Boltzmann equation in r2SCAN gives ZnPtO2 (space group P-4m2) (temperature: 300) (remark: without scattering by electrons) a κ_l,avg (300 K, phonon BTE, r2SCAN) of 29.19 W/(m K), a smallest principal value of the lattice thermal conductivity tensor at 300 K calculated with the r²SCAN functional of 14.27 W/(m K) and a κ_ph anisotropy (most conductive over least conductive direction) at T = 300 K in r2SCAN of 2.6.
Boltzmann equation in r2SCAN predicts that Au3CsS2 (space group P-3m1) (temperature: 300) has a κ_l,avg (300 K, phonon BTE, r2SCAN) of 0.39 W/(m K), a lowest directional κ_L at 300 K (r2SCAN, phonon BTE) of 0.23 W/(m K), a highest-to-lowest directional ratio of lattice thermal conductivity κ_l at 300 K obtained by solving the BTE with r2SCAN force constants of 2.04, a mean fractional phonon linewidth at T = 300 K from r²SCAN Boltzmann transport calculations of 5.24 % and a wave-like tunneling fraction of the lattice thermal conductivity at 300 K from the Boltzmann transport equation with r2SCAN of 20.52 %.
Boltzmann equation in r2SCAN gives ordered CdSe0.5S0.5 (space group I-42d) (temperature: 300, grain: 50) a κ_l,avg (300 K, phonon BTE, r2SCAN) of 7.60 W/(m K), a lowest directional κ_L at 300 K (r2SCAN, phonon BTE) of 7.59 W/(m K), a highest-to-lowest directional ratio of lattice thermal conductivity κ_l at 300 K obtained by solving the BTE with r2SCAN force constants of 1.00, a mean fractional phonon linewidth at T = 300 K from r²SCAN Boltzmann transport calculations of 2.23 %, a wave-like tunneling fraction of the lattice thermal conductivity at 300 K from the Boltzmann transport equation with r2SCAN of 1.71 % and a r²SCAN κ_l,avg at T = 300 K and grain size d = 50 nm of 2.2 W/(m K).
Boltzmann equation in r2SCAN+rVV10 gives half-Heusler GeNiTi (temperature: 300, grain: 20) a κ_l,avg (300 K, phonon BTE, r2SCAN) of 26.82 W/(m K), a lowest directional κ_L at 300 K (r2SCAN, phonon BTE) of 26.82 W/(m K), a highest-to-lowest directional ratio of lattice thermal conductivity κ_l at 300 K obtained by solving the BTE with r2SCAN force constants of 1.00, a mean fractional phonon linewidth at T = 300 K from r²SCAN Boltzmann transport calculations of 0.31 %, a wave-like tunneling fraction of the lattice thermal conductivity at 300 K from the Boltzmann transport equation with r2SCAN of 0.29 % and a r²SCAN+rVV10 κ_l,avg at T = 300 K and grain size d = 20 nm of 8.21 W/(m K).
Boltzmann equation in r2SCAN+rVV10 predicts that GaH2O4V (space group C2/m) (temperature: 300) (remark: without scattering by spins) has a κ_l,avg (300 K, phonon BTE, r2SCAN) of 30.18 W/(m K), a lowest directional κ_L at 300 K (r2SCAN+vdW) of 14.9 W/(m K) and a highest-to-lowest directional ratio of lattice thermal conductivity κ_l at 300 K obtained by solving the BTE with r2SCAN force constants of 2.62.
Boltzmann equation in r2SCAN+rVV10 gives Cl2Ge2MgP2 (space group R-3m) (temperature: 300) a κ_l,avg (300 K, phonon BTE, r2SCAN) of 16.87 W/(m K), a lowest directional κ_L at 300 K (r2SCAN, phonon BTE) of 0.89 W/(m K), a r2SCAN+rVV10 anisotropy ratio (max/min) of the lattice thermal conductivity at 300 K of 28.0, a r2SCAN+vdW average phonon linewidth-to-frequency ratio at 300 K of 1.1 % and a wave-like tunneling fraction of the lattice thermal conductivity at 300 K from the Boltzmann transport equation with r2SCAN of 1.00 %.
Boltzmann equation in r2SCAN+rVV10 gives AlCsTe2 (space group C2/c) (temperature: 300) a κ_l,avg (300 K, phonon BTE, r2SCAN) of 0.52 W/(m K), a lowest directional κ_L at 300 K (r2SCAN, phonon BTE) of 0.28 W/(m K), a highest-to-lowest directional ratio of lattice thermal conductivity κ_l at 300 K obtained by solving the BTE with r2SCAN force constants of 2.33, a r2SCAN+vdW average phonon linewidth-to-frequency ratio at 300 K of 3.0 % and a coherence fraction κ_C/(κ_P + κ_C) at 300 K in vdW-corrected r2SCAN of 26 %.
Boltzmann equation in r2SCAN+rVV10 gives BaGeRb2Te4 (space group P2_12_12_1) (temperature: 300) a κ_l,avg (300 K, phonon BTE, r2SCAN) of 0.28 W/(m K), a lowest directional κ_L at 300 K (r2SCAN, phonon BTE) of 0.26 W/(m K), a highest-to-lowest directional ratio of lattice thermal conductivity κ_l at 300 K obtained by solving the BTE with r2SCAN force constants of 1.16, a r2SCAN+vdW average phonon linewidth-to-frequency ratio at 300 K of 5.8 % and a coherence fraction κ_C/(κ_P + κ_C) at 300 K in vdW-corrected r2SCAN of 55 %.
Boltzmann equation in r2SCAN+rVV10 predicts that Ag2CdSiTe4 (space group I-42m) (temperature: 300) has a κ_l,avg (300 K, phonon BTE, r2SCAN) of 0.73 W/(m K), a lowest directional κ_L at 300 K (r2SCAN, phonon BTE) of 0.61 W/(m K), a highest-to-lowest directional ratio of lattice thermal conductivity κ_l at 300 K obtained by solving the BTE with r2SCAN force constants of 1.30, a mean fractional phonon linewidth at T = 300 K from r²SCAN Boltzmann transport calculations of 5.42 % and a wave-like tunneling fraction of the lattice thermal conductivity at 300 K from the Boltzmann transport equation with r2SCAN of 14.00 %.
Boltzmann equation in r2SCAN+rVV10 gives AlNaSb4 (space group Pnma) (temperature: 300) a κ_l,avg (300 K, phonon BTE, r2SCAN) of 0.87 W/(m K), a lowest directional κ_L at 300 K (r2SCAN, phonon BTE) of 0.49 W/(m K), a highest-to-lowest directional ratio of lattice thermal conductivity κ_l at 300 K obtained by solving the BTE with r2SCAN force constants of 3.32, a mean fractional phonon linewidth at T = 300 K from r²SCAN Boltzmann transport calculations of 3.61 % and a wave-like tunneling fraction of the lattice thermal conductivity at 300 K from the Boltzmann transport equation with r2SCAN of 12.51 %.
Boltzmann equation in r2SCAN+rVV10 predicts that LiO2Sc (space group Pnma) (temperature: 300, grain: 20) has a κ_l,avg (300 K, phonon BTE, r2SCAN) of 5.24 W/(m K), a lowest directional κ_L at 300 K (r2SCAN, phonon BTE) of 3.75 W/(m K), a highest-to-lowest directional ratio of lattice thermal conductivity κ_l at 300 K obtained by solving the BTE with r2SCAN force constants of 1.76, a mean fractional phonon linewidth at T = 300 K from r²SCAN Boltzmann transport calculations of 3.58 %, a wave-like tunneling fraction of the lattice thermal conductivity at 300 K from the Boltzmann transport equation with r2SCAN of 13.07 % and a r²SCAN+rVV10 κ_l,avg at T = 300 K and grain size d = 20 nm of 3.4 W/(m K).
Boltzmann equation in r2SCAN+rVV10 gives GeHg2Te4 (space group I-4) (temperature: 300) a κ_l,avg (300 K, phonon BTE, r2SCAN) of 1.10 W/(m K), a lowest directional κ_L at 300 K (r2SCAN, phonon BTE) of 0.79 W/(m K), a highest-to-lowest directional ratio of lattice thermal conductivity κ_l at 300 K obtained by solving the BTE with r2SCAN force constants of 1.58, a mean fractional phonon linewidth at T = 300 K from r²SCAN Boltzmann transport calculations of 2.73 % and a wave-like tunneling fraction of the lattice thermal conductivity at 300 K from the Boltzmann transport equation with r2SCAN of 5.07 %. In experiments on it, the thermal conductivity is 1 W/(m K) (polycrystal, 323 K, less the electrons' part).